DFT results

Task: estimate the r²SCAN+U result for Li3Co3Te2O12 (P-1) (remark: the magnetic order is undecided).
Answer: max. atomic moment 3.05 Bohr magnetons, magnetisation μ0M 0.24 T and ferromagnetic stabilization energy relative to the lowest competing magnetic order 0.0 meV per magnetic atom

Q: What does DFT-PBE give for BaRhSF (P4/nmm, no. 129)?
A: The max. atomic moment is 0.72 Bohr magnetons, the magnetisation μ0M is 0.15 T, the abs(P(EF)) is 40 % and the ferromagnetic stabilization energy relative to the lowest competing magnetic order is 0.0 meV per magnetic atom.

Q: What does r²SCAN+U give for kanonaite (MnAlSiO5)?
A: The max. atomic moment is 3.26 Bohr magnetons, the magnetisation μ0M is 0.00 T and the ferromagnetic stabilization energy relative to the lowest competing magnetic order is -53 meV per magnetic atom.

Q: What does r²SCAN+U give for Li7Fe7Mo2O16 (C2/m, no. 12)?
A: The max. atomic moment is 3.97 Bohr magnetons, the magnetisation μ0M is 0.42 T and the ferromagnetic stabilization energy relative to the lowest competing magnetic order is -49.7 meV per magnetic atom.

Task: estimate the DFT-r2SCAN result for Li2CoGeO4 (Pmn2_1, no. 31).
Answer: max. atomic moment 2.44 Bohr magnetons, magnetisation μ0M 0.00 T and ferromagnetic stabilization energy relative to the lowest competing magnetic order -6.4 meV per magnetic atom

Q: What does r²SCAN+U give for CrWO4 (I4_1md, no. 109)?
A: The max. atomic moment is 2.47 Bohr magnetons, the magnetisation μ0M is 0.73 T and the ferromagnetic stabilization energy relative to the lowest competing magnetic order is 15 meV per magnetic atom.

Task: estimate the DFT-r2SCAN result for CsTl2CuF5 (P4/mbm) (remark: the magnetic order is undecided).
Answer: max. atomic moment 0.76 Bohr magnetons, magnetisation μ0M 0.07 T and ferromagnetic stabilization energy relative to the lowest competing magnetic order 0.0 meV per magnetic atom

Q: What does DFT-r2SCAN give for Sr2FeWO6 (P21/c)?
A: The max. atomic moment is 3.65 Bohr magnetons, the magnetisation μ0M is 0.38 T, the abs(P(EF)) is 100 % and the ferromagnetic stabilization energy relative to the lowest competing magnetic order is 38 meV per magnetic atom.
Experiment gives it an ordered moment of 3.86 μB (for Fe, 10 K, neutron powder diffraction).

Q: What does DFT-PBE give for CoFe3O6 (R3, no. 146)?
A: The max. atomic moment is 3.36 Bohr magnetons, the magnetisation μ0M is 0.60 T, the abs(P(EF)) is 7 % and the ferromagnetic stabilization energy relative to the lowest competing magnetic order is -152 meV per magnetic atom.

Task: estimate the DFT-r2SCAN result for zb-MnAs.
Answer: max. atomic moment 3.93 Bohr magnetons, magnetisation μ0M 1.00 T, abs(P(EF)) 100 % and ferromagnetic stabilization energy relative to the lowest competing magnetic order 64.6 meV per magnetic atom
Experimentally, MnAs (NiAs type, P63/mmc) has an ordered moment of 3.5 μB (powder, for Mn, 130 K, magnetic form factor extrapolated to zero scattering vector, neutron diffraction). Experimentally, MnAs (P63/mmc) has a saturation magnetisation of 0.842 T (298 K).

Q: What does r²SCAN+rVV10 give for Na2CoS2 (Ibam, no. 72)?
A: The max. atomic moment is 2.17 Bohr magnetons, the magnetisation μ0M is 0.00 T and the ferromagnetic stabilization energy relative to the lowest competing magnetic order is -126 meV per magnetic atom.

Task: estimate the DFT-r2SCAN result for EuRhSi3 (I4mm, no. 107).
Answer: max. atomic moment 6.66 Bohr magnetons, magnetisation μ0M 0.00 T, abs(P(EF)) 0.0 % and ferromagnetic stabilization energy relative to the lowest competing magnetic order -9 meV per magnetic atom

Q: What does DFT-r2SCAN give for V2Mo3Zn8Al7 (I4/mmm, no. 139)?
A: The max. atomic moment is 0.64 Bohr magnetons, the magnetisation μ0M is 0.00 T, the abs(P(EF)) is 0.0 % and the ferromagnetic stabilization energy relative to the lowest competing magnetic order is -10 meV per magnetic atom.

Q: What does r²SCAN+U+rVV10 give for Cr2TaO6 (Pna2_1, no. 33)?
A: The max. atomic moment is 2.19 Bohr magnetons, the magnetisation μ0M is 0.63 T and the ferromagnetic stabilization energy relative to the lowest competing magnetic order is 12 meV per magnetic atom.

Q: What does r²SCAN+U give for Ag3V2F14 (R-3, no. 148) (remark: the magnetic order is undecided)?
A: The max. atomic moment is 0.22 Bohr magnetons, the magnetisation μ0M is 0.04 T, the abs(P(EF)) is 100 % and the ferromagnetic stabilization energy relative to the lowest competing magnetic order is 1 meV per magnetic atom.

Task: estimate the r²SCAN+rVV10 result for CsEuGeS4 (P2_1, no. 4).
Answer: max. atomic moment 6.34 Bohr magnetons, magnetisation μ0M 0.36 T, abs(P(EF)) 98 % and ferromagnetic stabilization energy relative to the lowest competing magnetic order 0.0 meV per magnetic atom

Q: What does r²SCAN+rVV10 give for GdClF (R3m) (remark: the magnetic order is undecided)?
A: The max. atomic moment is 7.13 Bohr magnetons, the magnetisation μ0M is 1.52 T and the ferromagnetic stabilization energy relative to the lowest competing magnetic order is 0.0 meV per magnetic atom.

Task: estimate the DFT-HSE06 result for Ba2FeWO6 (Fm-3m, no. 225).
Answer: max. atomic moment 3.51 Bohr magnetons, magnetisation μ0M 0.00 T and ferromagnetic stabilization energy relative to the lowest competing magnetic order -15 meV per magnetic atom
Measurements on Ba2FeWO6 (I4/m) find an ordered moment of 3.49 μB (for Fe, 10 K, neutron powder diffraction).

Task: estimate the r²SCAN+U result for Mg2Co3O5 (P-1).
Answer: max. atomic moment 2.61 Bohr magnetons, magnetisation μ0M 0.73 T and ferromagnetic stabilization energy relative to the lowest competing magnetic order -25 meV per magnetic atom

Q: What does r²SCAN+rVV10 give for CoMnMoO6 (P-42_1m, no. 113)?
A: The max. atomic moment is 2.46 Bohr magnetons, the magnetisation μ0M is 0.00 T and the ferromagnetic stabilization energy relative to the lowest competing magnetic order is -19 meV per magnetic atom.

Task: estimate the r²SCAN+U+rVV10 result for Rb3V2Br9 (P6_3/mmc, no. 194) (remark: the magnetic order is undecided).
Answer: max. atomic moment 1.81 Bohr magnetons, magnetisation μ0M 0.11 T and ferromagnetic stabilization energy relative to the lowest competing magnetic order 0.0 meV per magnetic atom

Task: estimate the DFT-r2SCAN result for NiCo2FeSe4 (I-42m) (remark: the magnetic order is undecided).
Answer: max. atomic moment 3.00 Bohr magnetons, magnetisation μ0M 0.14 T, abs(P(EF)) 87 % and ferromagnetic stabilization energy relative to the lowest competing magnetic order -125.9 meV per magnetic atom

Task: estimate the r²SCAN+U result for LiVF3 (Pmn2_1, no. 31).
Answer: max. atomic moment 2.26 Bohr magnetons, magnetisation μ0M 0.00 T and ferromagnetic stabilization energy relative to the lowest competing magnetic order -11.8 meV per magnetic atom

Q: What does DFT-r2SCAN give for YCo3Ni2 (P6/mmm)?
A: The max. atomic moment is 1.88 Bohr magnetons, the magnetisation μ0M is 0.83 T, the abs(P(EF)) is 66 % and the ferromagnetic stabilization energy relative to the lowest competing magnetic order is 46 meV per magnetic atom.